First-principles data

When Ga3Nb2Hf (P2/m) is calculated with r2SCAN, the average volume per atom is 17 Å^3/atom.
We ran r²SCAN+rVV10 on SnAu (Pnma) and found that its average volume per atom is 22 Å^3/atom. In experiments on SnAu (P63/mmc), the volume is 22.35 Å³/atom (diffraction).
When Sn8AuAgNi4 (C2/m) is calculated with MACE-MPA-0 (machine-learned potential), the average volume per atom is 21 Å^3/atom.
We ran PET-MAD-S 1.6 (machine-learned potential) on Sr2Ca3Zn2 (C2/m) and found that its average volume per atom is 36 Å^3/atom.
We ran vdW-DF-cx on Cu2AuTi (Fm-3m) and found that its average volume per atom is 14 Å^3/atom.
When elpasolite LaNaCs2Br6 is calculated with PBEsol, the average volume per atom is 38 Å^3/atom.
When SnPbO3 (P4mm) is calculated with MACE-MPA-0+D3(BJ) (machine-learned potential), the average volume per atom is 14 Å^3/atom. Experimentally, SnPbO3 (Fd-3m) has a volume of 15.39 Å³/atom (diffraction).
When GaNaO2 (I-42d) is calculated with PBEsol, the average volume per atom is 13 Å^3/atom. In experiments on GaNaO2 (Pna21), the volume is 13.12 Å³/atom (diffraction).
When SnRh6Mg5 (Cmmm) is calculated with r2SCAN, the average volume per atom is 15 Å^3/atom.
We ran MACE-MPA-0 (machine-learned potential) on NbTa3N4O4 (Cm) and found that its average volume per atom is 14 Å^3/atom.
When Mo9W (P4/mmm) is calculated with r2SCAN, the average volume per atom is 16 Å^3/atom.
We ran MACE-MPA-0 (machine-learned potential) on Sc8SeS5 (Immm) and found that its average volume per atom is 19 Å^3/atom.
We ran r2SCAN on Fe2GeO5 (Cmcm) and found that its average volume per atom is 11 Å^3/atom.
When In3BP4 (Pmm2) is calculated with HSE06, the average volume per atom is 21 Å^3/atom.
We ran SevenNet-0 (machine-learned potential) on CuBaSF (P4/nmm) and found that its average volume per atom is 19 Å^3/atom.
When NbW2Ge2Si4 (Fmm2) is calculated with SevenNet-0 (machine-learned potential), the average volume per atom is 15 Å^3/atom.